Calculated properties

compound & symmetry & system & experiment & theory & remark & result \\
\hline
tetragonal Y$_{2}$BiO$_{2}$ & I4/mmm, No. 139 & substitutional Er impurity at the Y site (Er$_{Y}$), 1 out of 10 & - & PBEsol & - & spin polarization near E$_{F}$ -63.74 %; total spin magnetic moment of the cell 2.672 μ_B; highest spin moment of any atom 2.605 μ_B \\
rhombohedral Co$_{3}$AgCu$_{3}$ (11$\bar{2}$0) & R3m, No. 160 & thickness t = 3.8 Å & - & PBEsol & doubtful & spin polarization near E$_{F}$ -61.77 % \\
Pt4Cu & C2/m & Fe substituting for Cu, 1 in 6 & - & r2SCAN & - & spin polarization near E$_{F}$ -5.23 %; total spin magnetic moment of the cell 7.336 μ_B; highest spin moment of any atom 3.551 μ_B \\
Heusler NbCo$_{2}$Al & Fm$\bar{3}$m, No. 225 & - & - & r2SCAN & doubtful: the average over energy may be far from the value at the Fermi level itself, and can even change the other way & spin polarization near E$_{F}$ 91.32 % \\
Heusler Co$_{2}$FeSi & - & substitutional Nb impurity at the Fe site (Nb$_{Fe}$), 1 out of 8 & - & r2SCAN & doubtful & spin polarization near E$_{F}$ 33.09 % \\
tetragonal Ba$_{2}$MnZn$_{2}$As$_{2}$O$_{2}$ & I4/mmm, No. 139 & neutral As vacancy (V$_{As}$), supercell size: 36 atoms & - & v2-sregTM & doubtful & spin polarization near E$_{F}$ -7.71 % \\
tetragonal Rb$_{2}$VCl$_{5}$Br & I4mm, No. 107 & - & - & r²SCAN+D3(BJ) & - & spin polarization near E$_{F}$ 99.24 % \\
rhombohedral Sc$_{4}$Rh$_{2}$CoPd & R$\bar{3}$m, No. 166 & neutral Co antisite on the Pd site (Co$_{Pd}$), supercell size: 32 atoms & - & r²SCAN+rVV10 & - & spin polarization near E$_{F}$ 19.03 %; highest spin moment of any atom 1.380 μ_B \\
tetragonal GdPt$_{2}$Ge$_{2}$ (1 0 0) & P4/nmm, No. 129 & thickness t = 6.4 Å & - & HSE06 & doubtful & spin polarization near E$_{F}$ 9.54 % \\
L12-ordered CoNi$_{3}$ & - & - & CoNi3 (alloy, Fm-3m): ordered moment 1.9 μB (for Co, neutron diffuse scattering) & r2SCAN & - & spin polarization near E$_{F}$ -80.38 %; highest spin moment of any atom 1.982 μ_B \\
cubic WZn$_{6}$ & Fm$\bar{3}$m, No. 225 & substitutional Cr impurity at the W site (Cr$_{W}$), 1 out of 4 & - & LDA & - & spin polarization near E$_{F}$ -34.42 %; highest spin moment of any atom 1.565 μ_B \\
orthorhombic ZrNb$_{2}$MoS$_{8}$ & Imm2, No. 44 & neutral H at an interstitial site (H$_{i}$), supercell size: 24 atoms & - & rVV10 & - & spin polarization near E$_{F}$ -0.46 % \\
orthorhombic Co$_{2}$Ge (1 0 0) & Pnma, No. 62 & thickness t = 4.9 Å & - & HISS & doubtful & spin polarization near E$_{F}$ 17.21 % \\
PuNiC2 & Amm2 & S substituting for C, 25% S & - & r2SCAN & - & spin polarization near E$_{F}$ 71.34 %; total spin magnetic moment of the cell 9.881 μ_B; highest spin moment of any atom 4.881 μ_B \\
hexagonal EuCdSn (10$\bar{1}$0) & P6$_{3}$mc, No. 186 & thickness t = 8.5 Å & - & r2SCAN & - & spin polarization near E$_{F}$ 76.75 %; highest spin moment of any atom 6.560 μ_B \\
Ag2MnAlS4 & I-4 & neutral Ag vacancy (site 1 of 2), 32-atom cell & - & PBEsol & - & spin polarization near E$_{F}$ 98.19 %; total spin magnetic moment of the cell 15 μ_B; highest spin moment of any atom 3.620 μ_B \\
rock-salt HfN & Fm-3m & Mn substituting for Hf, 3.7% Mn & - & PBEsol & - & spin polarization near E$_{F}$ -3.12 % \\
Ir$_{3}$Rh & - & (111) surface slab, ~9 Å thick, outermost Rh replaced by Fe & - & r2SCAN & - & spin polarization near E$_{F}$ 4.95 %; highest spin moment of any atom 3.454 μ_B \\
trigonal Mg$_{3}$IrCu$_{2}$ & P$\bar{3}$m1, No. 164 & substitutional Fe impurity at the Cu site (Fe$_{Cu}$) (site 3 of 3), 1 out of 12 & - & r²SCAN+rVV10 & - & spin polarization near E$_{F}$ -6.97 %; total spin magnetic moment of the cell 3.403 μ_B; highest spin moment of any atom 3.199 μ_B \\
FePd$_{5}$ & - & (010) surface slab, ~11 Å thick, outermost Pd replaced by Pt & - & BEEF-vdW & - & spin polarization near E$_{F}$ -32.90 %; highest spin moment of any atom 3.263 μ_B \\
L10 NiPt & P4/mmm, No. 123 & substitutional Cd impurity at the Pt site (Cd$_{Pt}$), 6.25% Cd-doped & - & PBEsol & doubtful & spin polarization near E$_{F}$ -32.21 %; total spin magnetic moment of the cell 14.77 μ_B; highest spin moment of any atom 0.660 μ_B \\
monoclinic CoCu$_{2}$Al (0 1 0) & C2/m, No. 12 & thickness t = 5.4 Å & - & HSE06 & doubtful & spin polarization near E$_{F}$ -3.80 % \\
trigonal TaW$_{3}$Se$_{7}$Te & P3m1, No. 156 & substitutional Mo impurity at the W site (Mo$_{W}$) (site 1 of 3), 8.33% Mo-doped & - & r²SCAN+D3(BJ) & - & spin polarization near E$_{F}$ -3.50 % \\
VCr2Mn3 & P4/mmm & Co substituting for Cr, 1 in 8 & - & r2SCAN & doubtful & spin polarization near E$_{F}$ 39.83 %; total spin magnetic moment of the cell 10.7 μ_B; highest spin moment of any atom 3.641 μ_B \\